Simulation summary

r2SCAN+D3(BJ) predicts that orthorhombic BiSF [Pnma] has a mean atomic volume of 19 Å³ per atom.
SevenNet-0 (machine-learned potential) predicts that tetragonal Al$_{2}$Co$_{3}$ [P4/mmm] has a mean atomic volume of 12 Å³ per atom.
rev-vdW-DF2 predicts that ZrPtSe2Te2 [P-3m1] has a mean atomic volume of 25 Å³ per atom.
HSE06+D3(BJ) gives triclinic C$_{6}$H$_{10}$N$_{22}$O$_{4}$ [P-1] (pressure: 1.5 GPa) a mean atomic volume of 9 Å³ per atom. As measured, C6H10N22O4 (P-1) at ambient pressure has a volume of 10.11 Å³/atom (173 K, diffraction).